Computed values

Formula, Space group, System, Theory, Remark, Result, expt.
CoCu3Ni2, "Pmmm, No. 47", -3% uniaxial strain along [010], DFT (PBE), -, cell length a 2.558 Å; lattice constant b 3.428 Å; lattice parameter c 7.766 Å; mass per unit volume 8.948 g/cc; average nearest-neighbor distance ⟨dNN⟩ 2.492 Å; shortest Cu nearest-neighbour distance 2.515 Å, -
MoSe4W, "P-6m2, No. 187", +1.2% shear strain between [1-100] and [11-20], SevenNet-l3i5+D3(BJ) (machine-learned potential), -, strain energy 0.352 meV per atom; tangential stress 0.478 GPa, -
AuNi3, "R-3m, No. 166", -, EAM (force field), -, elastic constant C44 39.16 GPa; Poisson's ratio (Voigt–Reuss–Hill average) 0.360; longitudinal sound velocity vl (polycrystalline) 3.910 km/s; transverse sound velocity vt of the polycrystalline aggregate 1.828 km/s; θD from elastic constants 262.4 K, -
F4InLi, "R-3m, No. 166", at 2.5 GPa, AM05, -, V/N 11 A^3/atom, F4InLi (Pbcn) at ambient pressure: volume 11.54 Å³/atom (diffraction)
lead metastannate, "I4/m, No. 87", "-3% biaxial strain in the (001) plane, other dimensions held", DFT (PBEsol), -, strain energy 9.243 meV per atom; half-trace of the in-plane stress tensor (compression negative) -2.614 GPa, -
CoP6Te2, P-62m, -, DFT-LDA, -, wavenumber of the lowest-lying optical phonon at the Brillouin zone centre (negative if imaginary) -225.0 1/cm, -
BiInO6Pb2, "Fm-3m, No. 225", -, DFT-LDA, doubtful: it includes the strain energy of another functional's geometry, ΔEf -1.3 eV atom⁻¹, -
Al3In, Pm-3m, -0.75% biaxial strain in the (111) plane, DFT (PBE), -, DOS within ~0.2 eV of EF 0.461 states/eV per atom; mean carrier speed at the Fermi energy 12.08 10⁵ m/s; strain energy 0.577 meV per atom; half-trace of the in-plane stress tensor (compression negative) -0.632 GPa, -
TaWMo2, Fm-3m, -, SevenNet-0 (machine-learned potential), -, V/N 16 A^3/atom, -
Li3Ag, Fm-3m, -, r2SCAN meta-GGA, -, wavenumber of the lowest-lying optical phonon at the Brillouin zone centre (negative if imaginary) 174.4 1/cm, -
SiO2, P1, -, DFT (PBEsol), -, cell length a 4.938 Å; lattice constant b 7.112 Å; lattice parameter c 7.118 Å; mass per unit volume 1.927 g/cc; average nearest-neighbor distance ⟨dNN⟩ 1.622 Å; shortest O nearest-neighbour distance 1.611 Å, "density 2.281 g/cm³ (α-tridymite, triclinic (pseudo-orthorhombic))"
SrSnO3, Imma, -, PET-MAD-S 1.6 (machine-learned potential), -, V/N 13 A^3/atom, SrSnO3 (Pnma): volume 13.13 Å³/atom (diffraction)